First-principles data

Al2SiTe (space group I-42d), temperature: 600, bands: hse06, doping: 19
functional: Boltzmann transport at a constant relaxation time (r²SCAN's bands fitted to HSE06's, with spin-orbit coupling)
S (p = 10¹⁹ cm⁻³, T = 600 K, constant τ): 396 μV K⁻¹
hole conductivity effective mass at 600 K and a carrier concentration of 10¹⁹ cm⁻³: 0.57 m_e
complexity factor at 600 K under 10¹⁹ cm⁻³ hole doping: 2.7
power factor S²σ at optimal hole doping at 600 K for a relaxation time of 10 fs: 35.5 μW/(cm K²)
maximum p-type power factor along the best axis at 600 K (τ = 10 fs): 36.9 μW/(cm K²)
p-type PF_best/PF_worst at 600 K and the optimal doping for the best axis: 1.1

Ag2SiS3 (space group P21/c, No. 14)
functional: r²SCAN
G: 14 GPa
Young's modulus (Y): 37 GPa

Ba2VSi2O8 (space group P4bm)
functional: r²SCAN+U
mass density: 4.47 g/cm³
signed distance to the hull of all other phases (positive above): -11 meV/atom

Na2PdC2 (space group P-3m1, No. 164)
functional: r²SCAN
magnetic moment per atom: 0.00 μ_B/atom

MnFe2Cl8 (space group C2/m, No. 12)
functional: r²SCAN+U+rVV10
V/N: 25.7 Å3/atom

NbPd2Te3 (space group P21/m, No. 11)
functional: r²SCAN
electrical resistivity due to phonon scattering at 300 K in the direction of highest conductivity, calculated with r²SCAN: 62.11 micro-ohm cm

Zn2TeSe (space group P-4m2, No. 115), (110) facet
functional: r²SCAN
specific surface energy: 0.46 J/m²

PbPd2O4 (space group I41/a, No. 88)
functional: r²SCAN
calculated electronic band gap: 0.00 eV

cubic ZrO2 (space group Fm-3m)
functional: HSE06
calculated minimum vertical gap between the valence and conduction bands: 5.40 eV
experimental value: ZrO2 (monoclinic, P21/c): smallest direct gap 5.3 eV (electron energy loss spectroscopy)

Y4Pd3Ga16 (space group P4/mmm)
functional: r²SCAN
middle principal plasma frequency normalised by the highest: 1
solar absorptivity of a planar surface: 36 %
visible light transmission (VLT) at 10 nm film thickness: 15 %
Q_LSP (−ε′/ε″) at 633 nm: 0.15
optical reflectivity at a wavelength of 633 nm: 64 %
difference in reflectivity between polarization directions at a wavelength of 633 nm: 3 points

BaHfN2 (space group P4/nmm, No. 129)
functional: r²SCAN+rVV10
enthalpy of formation: -1.65 eV atom⁻¹

Y2RhAg (space group P4/mmm, No. 123)
functional: r²SCAN
lowest principal resistivity ρ_min at 300 K (phonon scattering only): 12.27 micro-ohm cm

SrPdIn2 (space group Cmcm, No. 63)
functional: optB86b-vdW
enthalpy of formation: -0.63 eV atom⁻¹

orthorhombic BTO
functional: r²SCAN
mass density: 5.95 g/cm³
signed distance to the hull of all other phases (positive above): -40 meV/atom
E_coh: 6.46 eV atom⁻¹
experimental value: BaTiO3 (P4mm): density 6.04 g/cm³

FeTe6O13 (space group R-3, No. 148)
functional: r²SCAN+U
remark: without LO-TO splitting
highest Γ-point phonon frequency: 780 cm-1

NaCl-type gallium(III) nitride
functional: r²SCAN
G: 163 GPa
Young's modulus (Y): 400 GPa
experimental value: GaN (P63mc): shear modulus 118 GPa, Young's modulus 320 GPa

CuPt-ordered InGaP2
functional: r²SCAN+rVV10
r2SCAN phonon thermal conductivity in the a direction at 300 K from Boltzmann transport theory: 46.28 W/(m·K)
b-axis κl at T = 300 K obtained by solving the BTE with the r²SCAN functional: 46.28 W/(m·K)
κL,c(300 K) from DFT (r2SCAN) + phonon BTE: 41.60 W/(m·K)
mean free path above which phonons carry half of the heat at 300 K (Boltzmann transport, r²SCAN): 313.0 nm
average LTC at 300 K excluding isotope scattering, from r2SCAN Boltzmann transport calculations: 45.94 W/(m·K)
four-phonon contribution to the total scattering rate of heat-carrying phonons at 300 K (BTE, r2SCAN): 21.8 %

HgZnSeS (space group R3m, No. 160)
functional: HSE06
calculated electronic band gap: 1.23 eV

MgRh6P4 (space group P-6m2)
functional: r²SCAN
enthalpy of formation: -0.81 eV atom⁻¹

ScTeS (space group Cmcm, No. 63)
functional: r²SCAN+rVV10
V/N: 24.9 Å3/atom

Bi4In2S9 (space group P-3c1)
functional: HSE06+D3
calculated electronic band gap: 1.24 eV

cubic perovskite SrNbO3 (space group Pm-3m)
functional: r²SCAN
degree of current spin polarization (negative when minority-spin dominated): 0.00 %
ωp,min over all directions: 4.83 eV
largest plasma energy ħω_p along any direction: 4.83 eV
resistivity–mean free path product: 14.7 10⁻¹⁶ Ω m²
best-axis resistivity scaling figure of merit ρ0 × λ: 14.7 10⁻¹⁶ Ω m²
resistivity × electron MFP, worst axis: 14.7 10⁻¹⁶ Ω m²

Ca2BiScO6 (space group P21/c, No. 14)
functional: AMSET without the carriers' screening of phonons (r²SCAN's bands fitted to HSE06's, with spin-orbit coupling)
μe (AMSET, 900 K): 3 cm² V⁻¹ s⁻¹
(S²σ)_max (n-type, T = 900 K, AMSET): 3.6 μW/(cm K²)
thermoelectric power from AMSET for 10¹⁹ electrons/cm³ at 900 K: -439 μV K⁻¹
peak n-type ZT at 900 K with an assumed lattice thermal conductivity: 0.26
μe (AMSET, 900 K, second-best axis): 3 cm² V⁻¹ s⁻¹
electron POP scattering rate at 900 K (undoped crystal): 684.3 per ps

KGd2CuSe4 (space group Cmcm, No. 63)
functional: r²SCAN
magnetic moment per atom: 0.00 μ_B/atom

spinel manganese thiochromite (space group Fd-3m, No. 227)
functional: r²SCAN with the gap of HSE06, with independent particles
Im(ñ) of the film at 248 nm: 1.39
film n at 248 nm: 2.70

InGeSe (space group R-3m, No. 166), scheme: MBD-FI, parts: layers
functional: HSE06 without dispersion (on r²SCAN+rVV10's structures)
HSE06 interlayer binding energy without van der Waals correction: -1.1 meV/Å²

Bi2Sb2Se3 (space group R-3m)
functional: r²SCAN+D4, with independent particles
Im(ñ) of the film at 193 nm: 1.58
film n at 193 nm: 0.82

ScAl3N4 (space group Cm)
functional: r²SCAN
V/N: 11.3 Å3/atom

CaRh3Ge7 (space group R-3c, No. 167)
functional: r²SCAN
middle principal plasma frequency normalised by the highest: 1
solar absorptivity of a planar surface: 46 %
visible light transmission (VLT) at 10 nm film thickness: 20 %
Q_LSP (−ε′/ε″) at 633 nm: 0.00
optical reflectivity at a wavelength of 633 nm: 52 %
difference in reflectivity between polarization directions at a wavelength of 633 nm: 1 points

Gd3Pd4Si4 (space group Immm, No. 71)
functional: r²SCAN
enthalpy of formation: -0.96 eV atom⁻¹

La3NiAu3 (space group R3, No. 146), spin-unpolarized
functional: r²SCAN+rVV10
V/N: 24.3 Å3/atom

rhombohedral BiAlO3 (space group R3c)
functional: an optimally tuned hybrid with spin-orbit coupling
calculated electronic band gap: 4.09 eV